Computed values

Calculations on CaIrO3 (Pnma) with r2SCAN+rVV10 yield a net magnetization of 0.2 μB/atom. Measurements on CaIrO3 (Cmcm) find a saturation moment per atom of 0.008 μB (polycrystal, 5 K, SQUID magnetometry). With r2SCAN+D4, we obtain for triclinic SbNH$_{3}$Cl$_{7}$ (P1, no. 1) a net magnetization of 0.0 μB/atom. With r2SCAN+D4, we obtain for Sb2TeSe2 (R3m) a net magnetization of 0.0 μB/atom. Calculations on tetragonal K$_{2}$ZnSiS$_{4}$ (I$\bar{4}$, no. 82) with HSE06 yield a net magnetization of 0.0 μB/atom. With r2SCAN, we obtain for monoclinic Li$_{6}$Mn$_{4}$As$_{5}$ (C2, no. 5) a net magnetization of 0.6 μB/atom. Calculations on K2AgCuSe2 (P-4m2) with r2SCAN yield a net magnetization of 0.0 μB/atom. With HSE06, we obtain for trigonal Pb$_{3}$ZnSi$_{5}$O$_{14}$ (P321, no. 150) a net magnetization of 0.0 μB/atom. Calculations on orthorhombic Ag$_{2}$SrSnTe$_{4}$ (I222, no. 23) with r2SCAN yield a net magnetization of 0.0 μB/atom. Calculations on hexagonal Ta$_{3}$PtB$_{4}$ (P$\bar{6}$m2, no. 187) with PBE yield a net magnetization of 0.0 μB/atom. Calculations on CsAg2As (P4/nmm) with r2SCAN yield a net magnetization of 0.0 μB/atom. With PBE, we obtain for cubic NpBi (Fm$\bar{3}$m, no. 225) a net magnetization of 2.0 μB/atom. With PBE, we obtain for monoclinic Ba$_{2}$La$_{2}$S$_{5}$ (C2/m, no. 12) a net magnetization of 0.0 μB/atom. With r2SCAN, we obtain for monoclinic Fe$_{5}$Co$_{3}$P$_{4}$ (Pm, no. 6) a net magnetization of 0.8 μB/atom. With r2SCAN, we obtain for orthorhombic Ti$_{2}$BN (Cmcm, no. 63) a net magnetization of 0.0 μB/atom. Calculations on monoclinic CoVO$_{3}$F (Pc, no. 7) with r2SCAN+U yield a net magnetization of 0.0 μB/atom. Calculations on monoclinic Sc$_{3}$RuC$_{4}$ (C2/m, no. 12) with PBE yield a net magnetization of 0.0 μB/atom. Calculations on orthorhombic CoPdO$_{4}$ (Fdd2, no. 43) with r2SCAN yield a net magnetization of 0.2 μB/atom. Calculations on Cu3K2RbP2 (R-3m) with HSEsol yield a net magnetization of 0.0 μB/atom. Calculations on MnVF4 (P21/c) with r2SCAN+U yield a net magnetization of 0.0 μB/atom. Calculations on orthorhombic Ca$_{2}$Cu$_{2}$ZnGe$_{3}$ (Amm2, no. 38) with r2SCAN yield a net magnetization of 0.0 μB/atom. With r2SCAN, we obtain for monoclinic Li$_{2}$MgTiO$_{4}$ (Pc, no. 7) a net magnetization of 0.0 μB/atom. With HSEsol, we obtain for RbTlTe2 (I4/mcm) a net magnetization of 0.0 μB/atom. With r2SCANh, we obtain for MgBeH4 (I-4) a net magnetization of 0.0 μB/atom. With r2SCAN, we obtain for tetragonal Na$_{5}$VO$_{4}$(SO$_{4}$) (P$\bar{4}$2m, no. 111) a net magnetization of 0.0 μB/atom. With PBE, we obtain for rock salt ScN a net magnetization of 0.0 μB/atom. With HSE06+D3, we obtain for trigonal PdAs$_{2}$O$_{6}$ (P$\bar{3}$1m, no. 162) a net magnetization of 0.0 μB/atom. Calculations on LiAuF4 (P42/m) with r2SCAN yield a net magnetization of 0.0 μB/atom. Calculations on CaCd(OH)4 (Pm) with r2SCAN+rVV10 yield a net magnetization of 0.0 μB/atom. Calculations on tetragonal Ba$_{2}$ZrSi$_{2}$O$_{8}$ (P4bm, no. 100) with r2SCAN yield a net magnetization of 0.0 μB/atom. With PBE, we obtain for Ba3As2 (P4/mbm) a net magnetization of 0.0 μB/atom. Calculations on NaRhH6 (Amm2) with r2SCAN yield a net magnetization of 0.0 μB/atom. Calculations on K6HgS4 (P63mc) with HSEsol yield a net magnetization of 0.0 μB/atom.